DFT results

At the PET-OMat-S (machine-learned potential) level, LaAlSi [I4_1md, tetragonal] ((001) in-plane biaxial strain of +1%) (remark: without LO-TO splitting) shows a highest Γ-point phonon frequency of 409 cm-1. In experiments on unstrained LaAlSi (body-centered tetragonal, LaPtGe-type, I41md), the highest zone-centre phonon is 422 cm⁻¹ (single crystal, 300 K, polarized Raman spectroscopy).

According to B3LYP, Mg2CdHg2Se5 [I-4m2, tetragonal] has a calculated bandgap of 1.71 eV.

According to r²SCAN, MgHgCd3S5 [R3m, rhombohedral] has a conduction-band effective mass of 0.15 m_0.

According to PBEsol, ZrWO5 [I4mm, tetragonal] has a lattice constant a of 5.303 Å, a length of lattice vector c of 9.725 Å, a density ρ of 4.312 g/cm^3 and a ⟨d_NN⟩ of 1.872 Å.

At the PBEsol level, Pd5GaAs [P4/mmm] (-0.5% uniaxial strain along [110]) shows a strain averaged over the two transverse directions of 0.157 %.

At the RPBE level, Cd2Hg2SeTe3 [Cm, monoclinic] shows a V/N of 36.6 Å³ per atom.

According to MACE-MPA-0 (machine-learned potential), MgO [R-3m] has a V/N of 9.7 Å³ per atom. Measurements on MgO (Fm-3m) find a volume of 9.35 Å³/atom (300 K, diffraction).

At the r²SCAN level, Mg5S3Se2 [I-4m2, tetragonal] shows a density ρ of 2.604 g/cm^3, a ⟨d_NN⟩ of 2.488 Å, a lattice constant a of 4.083 Å, a length of lattice vector c of 28.74 Å and a mean Mg-site bond distance (CN = 4) of 2.497 Å.

According to PBE0@PBE, HfSiC2 [P3m1, trigonal] has a calculated smallest valence-to-conduction band gap at the same k-point of 2.650 eV.

At the PET-OMAD-S (machine-learned potential) level, K5Cl3Br2 [R-3m, rhombohedral] shows a ΔH_f of -1.93 eV atom⁻¹.

At the PET-OMAD-S (machine-learned potential) level, HgZn2SeTe2 [P3m1] (+1.5% biaxial strain in the (10-10) plane) shows a strain energy of 3.244 meV atom⁻¹ and a mean biaxial stress (tension positive) of 1.200 GPa.

According to PBE+D3(BJ), NbSbBr [P3m1, trigonal] ((0001) in-plane biaxial strain of -1%) has a lattice constant a of 3.211 Å, a length of lattice vector c of 7.629 Å, a density ρ of 7.181 g/cm^3, a ⟨d_NN⟩ of 2.740 Å, a shortest Sb nearest-neighbour distance of 2.966 Å and a longest Sb–X distance (X = first-shell neighbor) of 3.211 Å.

According to EAM (force field), WMo [Cmmm, orthorhombic] ((010) in-plane biaxial strain of -1%) (remark: without LO-TO splitting) has a highest Γ-point phonon frequency of 277 cm-1.

According to HSE06+D3(BJ), ZnHg3Se4 [P-43m, cubic] has a calculated smallest valence-to-conduction band gap at the same k-point of 0.335 eV.

According to HSE06@PBE, InGa2AlP4 [Pm] has a calculated bandgap of 1.85 eV.

At the SevenNet-l3i5 (machine-learned potential) level, Li2SiO3 [Cmc21] shows a V/N of 10.2 Å³ per atom. Experimentally, it has a volume of 9.84 Å³/atom (diffraction).